Simulation summary

- Zr2AlSiGe (Imm2): r²SCAN electronic density of states near the Fermi level (within about 0.2 eV) 0.397 states/eV per atom
- In2SiBi2 (C2/m): BLYP (remark: doubtful) electronic density of states near the Fermi level (within about 0.2 eV) 0.491 states/eV per atom
- MnCuZn6 (P4/mmm): PBEsol+SOC electronic density of states near the Fermi level (within about 0.2 eV) 0.327 states/eV per atom, largest atomic spin magnetic moment 3.052 μ_B, max. abs. orbital moment on a single atom 0.013 μ_B
- Ge2Sn (I-4m2): LDA electronic density of states near the Fermi level (within about 0.2 eV) 0.037 states/eV per atom
- W2Ti3C5 (P-6m2): r2SCAN+rVV10 electronic density of states near the Fermi level (within about 0.2 eV) 0.511 states/eV per atom, spin polarisation in the vicinity of the Fermi level 27.84 %, largest atomic spin magnetic moment 0.251 μ_B
- Nb4Ru3Mo2 (P-3m1): MS-PBEl (remark: doubtful: the average over energy may be far from the value at the Fermi level itself, and can even change the other way) electronic density of states near the Fermi level (within about 0.2 eV) 0.900 states/eV per atom
- BaLa2Ni (R3m): BLYP electronic density of states near the Fermi level (within about 0.2 eV) 1.467 states/eV per atom, mean carrier speed at the Fermi energy 1.742 10⁵ m/s
- B2 CoGa, strained +4.5% in shear between [001] and [110]: optB88-vdW electronic density of states near the Fermi level (within about 0.2 eV) 0.777 states/eV per atom, mean carrier speed at the Fermi energy 2.488 10⁵ m/s, E_strained − E_unstrained 7.433 meV/atom, shear stress τ 4.323 GPa
- V7Cu (Im-3m): WC electronic density of states near the Fermi level (within about 0.2 eV) 1.310 states/eV per atom
- NiBiIn4 (P4/mmm): HSE12s+SOC electronic density of states near the Fermi level (within about 0.2 eV) 0.373 states/eV per atom
- HgNi (Pm-3m), (001) in-plane biaxial strain of -2.25%, no out-of-plane cell relaxation: vdW-DF2 electronic density of states near the Fermi level (within about 0.2 eV) 0.687 states/eV per atom, mean carrier speed at the Fermi energy 5.019 10⁵ m/s, E_strained − E_unstrained 9.856 meV/atom, ⟨σ∥⟩ (tension positive) -4.229 GPa
- Nb4TaMo3 (P4/mmm): N12 electronic density of states near the Fermi level (within about 0.2 eV) 0.868 states/eV per atom
- ordered Al0.5Ga0.5Co (Fm-3m): HISS electronic density of states near the Fermi level (within about 0.2 eV) 0.204 states/eV per atom, mean carrier speed at the Fermi energy 4.259 10⁵ m/s
- dicopper tin trisulfide (Imm2): rSCAN electronic density of states near the Fermi level (within about 0.2 eV) 0.042 states/eV per atom
- TiTaWRh (F-43m): HSE06 (remark: doubtful) electronic density of states near the Fermi level (within about 0.2 eV) 0.271 states/eV per atom
- YZn2Al2 (I4/mmm): r²SCAN electronic density of states near the Fermi level (within about 0.2 eV) 0.259 states/eV per atom, directionally averaged bare plasma frequency 4.951 eV, free-carrier plasma energy in the ab plane 5.355 eV, c-axis Drude plasma frequency 4.022 eV, mean ρ0 × λ over crystal directions 17.38 10⁻¹⁶ Ω m², product of resistivity and electron mean free path in the ab plane 15.93 10⁻¹⁶ Ω m²
- AuCu6Si (P-6m2): AM05 (remark: doubtful) electronic density of states near the Fermi level (within about 0.2 eV) 0.331 states/eV per atom
- Hf2Rh (I4/mcm): vdW-DF3-opt1 electronic density of states near the Fermi level (within about 0.2 eV) 1.207 states/eV per atom
- Cr4Ru (I4/m): r²SCAN electronic density of states near the Fermi level (within about 0.2 eV) 1.074 states/eV per atom
- ScZn2NiB (P4/mmm): GGA-PBEsol electronic density of states near the Fermi level (within about 0.2 eV) 0.396 states/eV per atom, modulus of rigidity (Hill average) 33.11 GPa, VRH Young's modulus 91.49 GPa, elastic modulus C11 257.3 GPa, elastic modulus C12 44.98 GPa, elastic modulus C13 73.75 GPa
- Pd5InP (P4/mmm), on the lattice of Ni5InP: HSE06 electronic density of states near the Fermi level (within about 0.2 eV) 0.098 states/eV per atom
- Zr2N2Te (P63/mmc), -2% equibiaxial strain in (0001): GGA-PBEsol electronic density of states near the Fermi level (within about 0.2 eV) 0.123 states/eV per atom, E_strained − E_unstrained 13.23 meV/atom, ⟨σ∥⟩ (tension positive) -6.785 GPa
- MgY3C (Pm-3m), +3% uniaxial strain along [110]: HISS+SOC electronic density of states near the Fermi level (within about 0.2 eV) 0.759 states/eV per atom, E_strained − E_unstrained 8.610 meV/atom, uniaxial stress (tension positive) 3.548 GPa
- CaGa2Al2 (P4/nmm): LDA electronic density of states near the Fermi level (within about 0.2 eV) 0.220 states/eV per atom
- BaMg4Ge2Si (P4/mmm): GGA-PBEsol electronic density of states near the Fermi level (within about 0.2 eV) 0.202 states/eV per atom, modulus of rigidity (Hill average) 40.45 GPa, VRH Young's modulus 96.18 GPa, elastic modulus C11 104.6 GPa, elastic modulus C12 23.98 GPa, elastic modulus C13 28.24 GPa
- RuIrNiAl3 (P3m1), at the lattice parameters of RuCoNiAl3: optPBE-vdW electronic density of states near the Fermi level (within about 0.2 eV) 0.439 states/eV per atom
- PtPdSe4 (C2/m), +1.5% equibiaxial strain in (100): vdW-DF-cx electronic density of states near the Fermi level (within about 0.2 eV) 0.360 states/eV per atom
- BaYB2O6 (R-3): r²SCAN (remark: doubtful: the average over energy may be far from the value at the Fermi level itself, and can even change the other way) electronic density of states near the Fermi level (within about 0.2 eV) 0.861 states/eV per atom
- Ga3AlPBi3 (Amm2): TASK electronic density of states near the Fermi level (within about 0.2 eV) 0.035 states/eV per atom
- Cu (Fm-3m), +5.4% shear strain between [001] and [110]: WC electronic density of states near the Fermi level (within about 0.2 eV) 0.299 states/eV per atom, mean carrier speed at the Fermi energy 10.87 10⁵ m/s, directionally averaged bare plasma frequency 9.087 eV, mean ρ0 × λ over crystal directions 6.528 10⁻¹⁶ Ω m² [experimental value: unstrained Cu (Fm-3m): plasma energy = 8.8 eV (Drude fit to optical data)]
- NiAgIn (F-43m): optB88-vdW electronic density of states near the Fermi level (within about 0.2 eV) 0.535 states/eV per atom, mean carrier speed at the Fermi energy 7.142 10⁵ m/s
- RhNi3 (I4/mmm), at the lattice parameters of CoNi3: GGA-PBEsol electronic density of states near the Fermi level (within about 0.2 eV) 1.502 states/eV per atom, mean carrier speed at the Fermi energy 2.369 10⁵ m/s, spin polarisation in the vicinity of the Fermi level -11.37 %, largest atomic spin magnetic moment 0.603 μ_B